[rev-vdW-DF2+SOC] MnIr₃O₈ in R3̄m, under uniaxial strain of +2% in the [112̄0] direction: calculated band gap = 0.00 eV
[DFT-PBEsol] rocksalt cobaltous oxide in Fm3̄m, (110) plane strained biaxially by -1.6% (remark: not the ground state): density of states within about 0.2 eV of the Fermi energy = 1.900 states/eV per atom, average v_F = 1.418 10⁵ m/s, DOS spin polarization near E_F = -69.79 %, largest local magnetic moment (spin contribution) = 2.382 μ_B, energy difference ΔE with respect to the unstrained lattice = -1.566 meV atom⁻¹, mean in-plane normal stress in the tension-positive convention = 0.561 GPa [experimental value: unstrained CoO (rock salt, Fm-3m): ordered moment = 3.8 μB (for Co)]
[DFT-PBEsol] MnFe4Co2Pt in I4/mmm, on the lattice of MnFe4Co2Ni (remark: doubtful): MAE per atom (> 0 for easy axis) = -0.005 meV atom⁻¹, K_u = -0.074 MJ/m³
[DFT-PBEsol] TiCoNi2 in P4/mmm: V/N = 11.2 Å³ per atom
[DFT-PBEsol] TaAu₃ in Pmmn: B_0 = 206 GPa
[MACE-MPA-0 (machine-learned potential)] FeRhAg in P4/nmm (remark: not the ground state): B_0 = 129 GPa
[PET-OMat-S (machine-learned potential)] LiCa₂AgCl₆ in R3, external pressure of 1 GPa: V/N = 24.4 Å³ per atom
[r²SCAN+D3(BJ)] ordered In₀.₇₅Ga₀.₂₅Se in P3m1, under uniaxial strain of -2.4% in the [112̄0] direction: directionally averaged hole effective mass (harmonic mean) = 0.261 m₀, energy difference ΔE with respect to the unstrained lattice = 3.576 meV atom⁻¹, uniaxial stress (tension positive) = -1.705 GPa
[AM05] silver thioaluminate in Pna2₁, under uniaxial strain of +3% in the [001] direction: calculated smallest valence-to-conduction band gap at the same k-point = 1.974 eV [experimental value: unstrained AgAlS2 (chalcopyrite, I-42d): band gap = 3.13 eV]
[DFT (r2SCAN)] Mg₂ZnCoF₈ in P1̄: d_max from Co to its first coordination shell = 2.063 Å
[DFT (LDA)] Ir₇Ni in Fm3̄m (remark: doubtful: the smearing may have much effect on the result): largest local magnetic moment (spin contribution) = 0.459 μ_B
[r²SCAN+D3(BJ)] C₁₄H₂₀CuF₁₂N₂O₂ in P2/c, external pressure of 1.5 GPa: ρ = 2.056 g/cm³, average nearest-neighbour interatomic distance = 1.200 Å, shortest H nearest-neighbour distance = 1.017 Å, d_max from H to its first coordination shell = 1.091 Å, relative volume change = -10.33 %
[vdW-DF-cx] BaSnHf₂O₆ in Pmm2 (remark: doubtful): directionally averaged hole effective mass (harmonic mean) = 2.442 m₀
[DFT-PBEsol] Sn₂CdTe₃ in C2/c, using the Sn₂GeTe₃ cell parameters: density of states within about 0.4 eV of the Fermi energy = 0.220 states/eV per atom
[HISS] cubic BaZrO3 in Pm-3m, -3% biaxial strain in the (110) plane: calculated smallest valence-to-conduction band gap at the same k-point = 5.598 eV, directionally averaged hole effective mass (harmonic mean) = 1.168 m₀ [experimental value: unstrained BaZrO3 (cubic perovskite, Pm-3m): smallest direct gap = 4.89 eV (UV-visible transmittance)]
[HSE12s] PdCu₅Sn₂ in Pmm2: density of states within about 0.2 eV of the Fermi energy = 0.238 states/eV per atom
[DFT (r2SCAN)] Ba₂TiO₂S₂ in P2₁/m: enthalpy of formation = -2.77 eV atom⁻¹
[hybrid DFT (HSE06)] ordered TiAuAl₀.₅Ga₀.₅ in P4̄m2: calculated smallest valence-to-conduction band gap at the same k-point = 1.055 eV, Hill-averaged shear modulus G_H = 58.73 GPa, modulus of elasticity (Hill average) = 153.7 GPa, second-order elastic constant C11 = 225.6 GPa, second-order elastic constant C12 = 67.53 GPa, second-order elastic constant C13 = 108.7 GPa
[TASK] Y6WS12 in R-3, -1.6% biaxial strain in the (0001) plane: directionally averaged hole effective mass (harmonic mean) = 0.693 m₀
[OFR2] Ga4Al3P2As5 in Imm2: directionally averaged hole effective mass (harmonic mean) = 0.204 m₀
[TASK] CoFe₇ in Fm3̄m: calculated band gap = 0.00 eV
[DFT (r2SCAN)] LiFeS2 in I41/amd: density of states within about 0.2 eV of the Fermi energy = 0.410 states/eV per atom, DOS spin polarization near E_F = -25.68 %, largest local magnetic moment (spin contribution) = 3.008 μ_B
[BEEF-vdW] Y₂ZnIn in Fm3̄m: V/N = 25.2 Å³ per atom
[MACE-MPA-0 (machine-learned potential)] Co₇Rh in Imm2: enthalpy of formation = 0.03 eV atom⁻¹
[DFT (r2SCAN)] ordered GeS₀.₂Te₀.₈ in Imm2: directionally averaged hole effective mass (harmonic mean) = 0.150 m₀
[DFT-PBEsol] InGa₂Al₃P₆ in P3m1: V/N = 21.1 Å³ per atom
[r²SCAN+D3(BJ)] Hf3ZrS2Se6 in P3m1: calculated band gap = 0.70 eV
[PBEsol+U] neptunium(III) fluoride in P6₃/m: total magnetic moment per atom = 1.00 μB/atom
[MACE-MPA-0 (machine-learned potential)] Ir5Ni3 in I-4m2: second-order elastic constant C44 = 156.5 GPa, ν (Hill average) = 0.313, polycrystalline P-wave velocity = 5.273 km/s, aggregate shear-wave velocity V_S = 2.752 km/s, Θ_D (elastic) = 386.5 K
[DFT-PBEsol] Sr₂RhCdN in P4/mmm, under uniaxial strain of +1% in the [001] direction: V/N = 22.2 Å³ per atom
[DFT (r2SCAN)] Cu4Zn2SiGeS8 in Amm2: calculated smallest valence-to-conduction band gap at the same k-point = 1.008 eV
[DFT (LDA)] Mn₅CoNi in R3m, under biaxial strain of +2% in the (0001) plane, other dimensions fixed: density of states within about 0.2 eV of the Fermi energy = 1.514 states/eV per atom